Calculated properties

With PBEsol, we obtain for YSc2In2N5 (I4/mmm) a volume of 12 Å³/atom. With HSE06, we obtain for Cd2Zn3S4Se (I-4m2) a volume of 23 Å³/atom. Calculations on Sc₂PdGa₃ (P3m1) with HISS yield a volume of 18 Å³/atom. Calculations on ordered Mg₀.₄Cd₀.₆S (R3̄m) with r2SCAN yield a volume of 19 Å³/atom. Measurements on K2PdBr4 (P4/mmm) find a volume of 33.79 Å³/atom (diffraction). Calculations on K₂PdBr₄ (I4/mmm) with HSE06 yield a volume of 35 Å³/atom. With r2SCAN, we obtain for TiMo₃CN (Imm2) a volume of 12 Å³/atom. Calculations on K₂InCoO₄ (Cm) with r2SCAN yield a volume of 18 Å³/atom. Calculations on vacancy-ordered double perovskite Rb2SnBr6 (Fm-3m) (+0.75% biaxial strain in the (001) plane) with r2SCAN yield a volume of 35 Å³/atom. With r2SCAN, we obtain for ordered Ga₀.₂₅Sc₀.₂₅In₀.₅N (Cmmm) a volume of 12 Å³/atom. Calculations on Ga₃NPSb (P3m1) with r²SCAN+D3(BJ) yield a volume of 19 Å³/atom. With PBEsol, we obtain for HfReSi (P6̄2m) a volume of 15 Å³/atom. With HSE06, we obtain for Ba3Zn2O5 (Immm) a volume of 17 Å³/atom. With r2SCAN, we obtain for Hf₂As₃S (P4mm) a volume of 18 Å³/atom. With PBEsol, we obtain for Sr₄Te₃ (R3̄m) a volume of 40 Å³/atom. With r2SCAN, we obtain for Cu₃Al (P6₃/mmc) a volume of 12 Å³/atom. With PBEsol, we obtain for TaMo₃N₄ (P3̄m1) a volume of 10 Å³/atom. With optB88-vdW, we obtain for TiAgAl3 (P3m1) a volume of 19 Å³/atom. With PET-OMAD-S (machine-learned potential), we obtain for ordered Cd₀.₅Zn₀.₅Se₀.₅Te₀.₅ (R3m) (+1.6% biaxial strain in the (10-10) plane) a volume of 29 Å³/atom. Calculations on ScGa4AlN6 (P3m1) with PET-OMAD-S (machine-learned potential) yield a volume of 12 Å³/atom. Experiment gives BiSbO4 (C2/c) a volume of 12.86 Å³/atom (293 K, diffraction). Calculations on BiSbO₄ (I4₁/a) with SG4 yield a volume of 13 Å³/atom. With rVV10, we obtain for BiSbSeTe2 (P2/m) a volume of 33 Å³/atom. Calculations on Nb₂VMn₃ (P4/mmm) (+3% biaxial strain in the (110) plane) with r²SCAN+rVV10 yield a volume of 14 Å³/atom. With PET-MAD-S 1.6 (machine-learned potential), we obtain for Ga4NP2As (Pm) a volume of 18 Å³/atom. With PBEsol, we obtain for La₂SbSe (C2/m) a volume of 30 Å³/atom. Calculations on Al₂SiS (I4̄2d) (-1% uniaxial strain along [100]) with r2SCAN yield a volume of 22 Å³/atom. Calculations on LuO₂ (C2/m) with PBEsol yield a volume of 12 Å³/atom. Calculations on InB3Sb4 (Cm) with r2SCAN yield a volume of 22 Å³/atom. With r²SCAN+SOC, we obtain for Hf₅GaN₄ (I4/m) (at 6 GPa) a volume of 13 Å³/atom. Calculations on RbAlGeBr6 (P312) with LAK yield a volume of 35 Å³/atom. Calculations on Ge5Si3 (Pm) with PBEsol yield a volume of 22 Å³/atom. With PBEsol, we obtain for CrGa₄ (Im3̄m) a volume of 17 Å³/atom. In experiments on unstrained TiO (Fm-3m), the volume is 9.89 Å³/atom (diffraction). Calculations on epsilon-TiO (-1.6% biaxial strain in the (10-10) plane) with GFN1-xTB (tight binding) yield a volume of 10 Å³/atom.